Calculated properties

Compound; Symmetry; System; Functional; Remark; Result; lab value
Cu; Fm-3m; pair of substitutional zirconium (replacing copper) and interstitial hydrogen atoms, 108-site supercell, pair separation 2.07 Å, 4 common host neighbors, H coordinated by 5 Cu; r2SCAN meta-GGA; not checked against measurements; binding energy (positive if they attract) 0.053 eV; -
OSG (SiCOH) with a Si-CH2-Si to Si-O-Si ratio of 1:3 (Si32C16O48H32 cell); -; one triplet O2 molecule; r2SCAN+rVV10; "not checked against measurements; the glass is a bond-switching model; the search can miss sites where the gas takes an electron or reacts"; "barrier to permeation (highest point of the easiest path through the glass, relative to the free gas, median over 5 cells) 0.37 eV; barrier to permeation with zero-point energy (highest point of the easiest path through the glass, relative to the free gas, median over 5 cells) 0.41 eV; barrier to diffusion (highest point of the easiest path through the glass, relative to the lowest site, median over 5 cells) 0.66 eV; barrier to diffusion with zero-point energy (highest point of the easiest path through the glass, relative to the lowest site, median over 5 cells) 0.67 eV"; -
aqueous [CdCl2(H2O)4]; -; octahedral, singlet; B3LYP-D4/C-PCM with no outer waters; -; "bond length from Cd to Cl 2.510 Å; shortest bond length from Cd to water 2.442 Å; longest bond length from Cd to water 2.455 Å"; -
Ga,F-codoped polar orthorhombic ZrO2 (Pca2₁) with Ga on 12.5% of cation sites and F on 6.25% of anion sites; -; zero external stress, one Zr28Ga4O60F4 SQS supercell, one domain, index 1 for the long axis and 3 for the polar axis, pointing along P relative to fluorite; r2SCAN+rVV10; "not checked against measurements; functionals disagree widely"; piezoelectric constant e33 -1.55 C/m²; -
gas-phase EI fragmentation C2H5Br + e⁻ → [CH2BrCH2]⁺ (rearrangement ion) + H + 2e⁻; -; parent molecule: bromoethane; B2GP-PLYP-D3(BJ)//ωB97X-D3(BJ); this method's mean absolute error is over its lab check's limit; thermochemical threshold energy at 0 K 11.75 eV; -
gas-phase bond fission of ReO2Cl yielding ReOCl + O; -; -; r2SCAN-D4//ωB97X-D3(BJ); not checked against measurements; bond dissociation energy at 0 K 7.01 eV; -
alpha-quartz SiO2; -; pair made of substitutional carbon on the oxygen site and substitutional boron on the silicon site, charge +1, C1 symmetry, local vibrational mode: the highest of 4, mainly a stretch of O-C; HSE06 at r2SCAN's lattice; its lab check passed, but had no case like this; harmonic wavenumber 1563 cm-1; -
the aqueous cleavage of the Si-O bond of SiF3-OSiH3 (a cluster model of SiO2) by HF with H3PO4; -; 3 further explicit waters, etchant at 1 mol/L, its parts already together, associative path; LC-ωPBE-D3(BJ)/SMD//B3LYP-D4; this method missed its lab check; "Gibbs energy of the reactant complex relative to the separated reactants (25 °C) 37.3 kJ/mol; Gibbs energy of the first transition state relative to the separated reactants (Si-F forms and H transfer, 25 °C) 38.0 kJ/mol; Gibbs energy of the first intermediate relative to the separated reactants (adduct, 25 °C) 5.5 kJ/mol; Gibbs energy of the second transition state relative to the separated reactants (Si-O forms, 25 °C) 35.7 kJ/mol; Gibbs energy of the second intermediate relative to the separated reactants (adduct, 25 °C) 14.4 kJ/mol; Gibbs energy of the third intermediate relative to the separated reactants (adduct, 25 °C) 3.4 kJ/mol"; -
gas-phase silylation MoH2Cp2 + SiH4 → MoH(SiH3)Cp2 + H2; -; -; transition-state theory with Eckart tunneling on r2SCAN-D4//ωB97X-D3(BJ); not checked against measurements; "log10 of the rate constant in cm³ molecule⁻¹ s⁻¹ (100 °C, high-pressure limit) -39.5; log10 of the rate constant in cm³ molecule⁻¹ s⁻¹ (200 °C, high-pressure limit) -34.1; log10 of the rate constant in cm³ molecule⁻¹ s⁻¹ (300 °C, high-pressure limit) -30.5; log10 of the rate constant in cm³ molecule⁻¹ s⁻¹ (400 °C, high-pressure limit) -28.0"; -
β-Si3N4; -; carbon at an interstitial site, total spin moment of 2 μB in the 0 charge state and 1 μB in the -1 charge state; HSE06 hybrid DFT; "other motions may carry the capture; such barriers missed their lab check, and real ones can be far lower"; Marcus capture barrier (electron capture at charge 0) 0.64 eV; -
Si(100)-2×1 fully covered by Cl-Si-Si-Cl dimers; -; one impact of a neutral 25 eV Ar atom, incident along the normal, aimed at a point 0.1 Å from the highest Si atom, on a line that passes 0.75 Å from Cl 1.9 Å above the top and 0.10 Å from Si at the top, slab at 0 K; r2SCAN molecular dynamics; one trajectory, not a mean; "kinetic energy of the atoms that stay (at the run's end, after 449 fs) 6.64 eV; gain in potential energy (at the run's end, after 449 fs) 10.02 eV; energy carried off by the damping that stands for the surrounding solid (at the run's end, after 449 fs) 7.73 eV"; -
amorphous indium gallium oxide with an atomic In:Ga ratio of 1:1; -; O atom (bonded to 1 In and 2 Ga at 1.87 to 2.20 Å), quenched structure 4, no defects; r2SCAN with semicore states; "such values missed their lab check; a learned potential made the glass"; quadrupole coupling C_Q of ¹⁷O 3.57 MHz; -
rutile SnO2; P42/mnm; Mg migration by the interstitial mechanism, path: the lowest for long-range travel along one line, charge +2; r2SCAN meta-GGA; not checked against measurements; "migration barrier 0.31 eV; migration volume (positive if pressure raises the barrier) 2.0 Å³; slope of the migration barrier with tensile biaxial strain in the (001) plane -32 meV/%; slope of the migration barrier with tensile strain under uniaxial stress along [100] -7 meV/%"; -
P replacing Si at the coincidence-lattice interface between Ti(0001) and Si-terminated CoSi2(111); -; 1 solute per 0.86 nm², 7:12 surface unit cell match, twist angle 10.9°, Ti strain -2.2% and -2.2%; DFT (PBEsol); "not checked against measurements; an idealized interface, with no sites tried inside the Ti; the partner has distorted; the interface was relaxed in a higher electronic state"; segregation energy from a substitutional site in bulk CoSi2 (negative if bound) (most stable site) -0.70 eV; -
Si-H bond breaking by aqueous HF2⁻ etchant on silicon (Si(SiH3)F2-H cluster model); -; 3 additional explicit water molecules, 1 M etchant, associative mechanism; ωB97M-V/SMD//B3LYP-D4; this method missed its lab check; "gas-phase electronic part of the Gibbs energy barrier at 25 °C 82.8 kJ/mol; continuum solvation part of the Gibbs energy barrier at 25 °C -42.5 kJ/mol; zero-point part of the Gibbs energy barrier at 25 °C -7.3 kJ/mol; thermal enthalpy part of the Gibbs energy barrier at 25 °C -3.7 kJ/mol; entropic (-TΔS) part of the Gibbs energy barrier at 25 °C 7.8 kJ/mol"; -
the aqueous cleavage of the Si-Si bond of SiH3-SiH3 (a cluster model of silicon) by HF2⁻ with NH4⁺; -; 3 further explicit waters, etchant at 1 mol/L, its parts already together, associative path; PBE0-D3(BJ)/SMD//B3LYP-D4; this method missed its lab check; "Gibbs energy of the reactant complex relative to the separated reactants (25 °C) 26.0 kJ/mol; Gibbs energy of the first transition state relative to the separated reactants (Si-F forms, 25 °C) 79.5 kJ/mol; Gibbs energy of the intermediate relative to the separated reactants (adduct, 25 °C) 64.6 kJ/mol; Gibbs energy of the second transition state relative to the separated reactants (Si-Si breaks and H transfer, 25 °C) 104.6 kJ/mol; Gibbs energy of the product complex relative to the separated reactants (25 °C) -52.1 kJ/mol"; -
single W adatom on the Ru(0001) surface whose outermost layer is one-quarter Co; -; -; DFT (PBEsol); the added element's arrangement is assumed; "distance to the nearest Ru atom (at the easiest hop's saddle) 2.25 Å; height above the clean surface's outermost atom (at the easiest hop's saddle) 1.68 Å; Bader charge (at the easiest hop's saddle) 0.42 e; magnitude of its Hirshfeld spin moment (at the easiest hop's saddle) 0.03 μB"; -
H interstitial near the interface of fully strained Al0.5Ga0.5N on GaN(0001); -; 2.4 Å into the Al0.5Ga0.5N from interface 1, the Ga face, (0001), of GaN against Al0.5Ga0.5N, bonded to 1 N at charge +1, bonded to 2 Al + 1 Ga at charge -1; HSE06 hybrid DFT; one site in one model; "net spin moment (charge state -1) 0.00 μB; length of the H atom's shortest bond, to Al (charge state -1) 1.764 Å; intrinsic atomic orbital (IAO) charge of the H atom (charge state -1) -0.29 e"; -
3-hexyne adsorbed on amorphous Al2O3 with 7.2 OH per nm²; -; intact molecule, surface coverage 0.45 nm^-2; RPBE-D3//r2SCAN+rVV10; "not checked against measurements; one small patch, and a learned potential made the glass; the surface is metastable, as it has a lower form; a bond of the surface opens"; adsorption energy (negative if bound) -0.91 eV; -
bare Mo(110); -; "reaction [C4H9O3P]H* + MoO2Cl2 → [C4H9O3P]MoOCl2(OH)* at a full inhibitor layer of butylphosphonic acid (bound by BuPO3H2 → PC4H10O3* + ½ H2; 5.9 per nm²), 1.54 nm² cell"; optB88-vdW//r2SCAN+rVV10; not checked against measurements; reaction energy (from the separated reactants to the adsorbed products) -0.57 eV; -
the reaction chd* → cyclo[CH2CHCHCHCHCH]* + H* on Al-terminated RuAl(100); -; chd: 1,3-cyclohexadiene; optB88-vdW//rev-vdW-DF2; not checked against measurements; reaction energy (each species adsorbed separately) 0.06 eV; -
amorphous In-Ga-Zn oxide (In:Ga:Zn = 1:2:1); -; "O atom (bonded to 2 In and 1 Ga; 3.07 Å from the defect) at an O vacancy holding one H (charge -1; as H on metal; the missing O was bonded to 3 In and 1 Ga; nearest metals Ga at 2.3 Å, In at 2.3 Å, In at 2.4 Å, In at 2.5 Å and Zn at 3.1 Å)"; LAK on r2SCAN geometries; "such values missed their lab check; a learned potential made the glass; it may ionize in a larger cell; metals trap two of the electrons, and in HSE06 such forms are almost never as stable as charge +1; includes a lasting rearrangement of the glass"; quadrupole coupling C_Q of ¹⁷O 4.83 MHz; -
zinc-blende CuCl; -; -; optB88-vdW//rev-vdW-DF2; "not checked against measurements; has imaginary modes"; "harmonic free energy of formation at 200 °C (from solid Cu and Cl2 gas at 1 bar) -0.421 eV/atom; harmonic free energy of formation at 300 °C (from solid Cu and Cl2 gas at 1 bar) -0.394 eV/atom; harmonic free energy of formation at 400 °C (from solid Cu and Cl2 gas at 1 bar) -0.368 eV/atom"; -
the 180° domain wall on (31-40) in wurtzite GaN; -; an IDB* with a kink every 3½ cells, whose step moves those kinks, at -3% biaxial strain across the polar axis; r2SCAN+rVV10; this method missed its lab check; expansion across the wall 5 pm; -
substitutional N at the O site in a-InGaZnO with In:Ga:Zn = 5:1:3; -; where the host O had bonds of 1.85 Å to Ga and 1.94 and 1.95 Å to Zn, Fermi level at the bottom of the conduction band, with respect to 1/2 N2 and 1/2 O2; DD-PBE0; "a learned potential made the glass; not checked against measurements, and a related check on crystals missed; a single hole may be bound too weakly; one site in one model"; formation energy (charge 0) 4.38 eV; -
isolated Rb⁰–I⁰ atom pair; -; lowest electronic state found, relative to the separated-atom limit; scalar-relativistic MP2; not checked against measurements; "interaction energy (1.5 Å apart) 43.59 eV; interaction energy (1.6 Å apart) 31.35 eV; interaction energy (1.8 Å apart) 16.14 eV; interaction energy (2 Å apart) 7.279 eV; interaction energy (2.2 Å apart) 2.099 eV; interaction energy (2.4 Å apart) -0.821 eV"; -
one Zn atom on free-standing monolayer h-BN with a four-atom hole (one N and its three neighbours); -; where it lands; r2SCAN+rVV10; -; "Bader charge of Zn 1.21 e; Hirshfeld moment of Zn 0.08 μB; net spin moment 2 μB; shortest Zn-N distance 1.96 Å"; -
Mo/o-Hf0.5Zr0.5O2/Mo stack in short circuit ((001)-oriented Pca2_1 film, (110)-oriented metal); -; 8 cation planes thick, ordered alloy, bcc Mo strained to fit the film, abrupt single-domain model, polarization counted from cubic fluorite, with 1 O removed for each outermost cation at its top interface, polarized toward the top interface, at the interface that the polarization points away from; r2SCAN+rVV10; not checked against measurements; "areal density of contacts from the film's Hf to the electrode's Mo 13.9 per nm²; shortest length of contacts from the film's Hf to the electrode's Mo 2.92 Å; mean length of contacts from the film's Hf to the electrode's Mo 3.43 Å"; -
OH on the (0001) surface of cobalt; -; -; rev-vdW-DF2; -; "net Bader charge on the adsorbate -0.57 e; work function change on adsorption (one adsorbate per 0.85 nm²) -0.54 eV; highest harmonic wavenumber of the adsorbate 3648 cm-1"; -
CuLaSb2; P4/nmm; -; r2SCAN meta-GGA; without dispersion, so weakly bound layers or chains may lie too far apart; "lattice constant a 4.370 Å; lattice constant c 10.532 Å"; a = 4.367, c = 10.373 Å (295 K, powder XRD with Si standard)
low-density a-InGaZnO4 model with ρ = 5.24 g·cm⁻³; -; "In atom (with a share of the trapped electrons; neighbours O at 2.09, 2.17, 2.23 and 2.46 Å; nearest metal In at 2.96 Å; 2.99 Å from the defect) at interstitial H (charge -1; as a hydroxyl; nearest metals Ga at 2.5 Å, In at 2.6 Å, Zn at 2.8 Å, In at 3.0 Å and In at 3.1 Å)"; LAK on r2SCAN geometries; "such values missed their lab check, which had only other elements; a learned potential made the glass; metals trap two of the electrons, and in HSE06 such forms are almost never as stable as charge +1"; "quadrupole coupling C_Q of ¹¹⁵In -162 MHz; field-gradient asymmetry η 0.63"; -
bare W(110); -; "reaction PhSH → S* + C6H5* + H* (in which further bonds part too; PhSH = benzenethiol), 1.13 nm² cell, gas at 10 Pa"; transition-state theory on rev-vdW-DF2//r2SCAN+rVV10; "this method missed its lab check on sticking probabilities; a lower path may exist; with estimated vibrations"; log10 of the rate constant of the reaction from the adsorbed state in s⁻¹ (250 °C) 9.0; -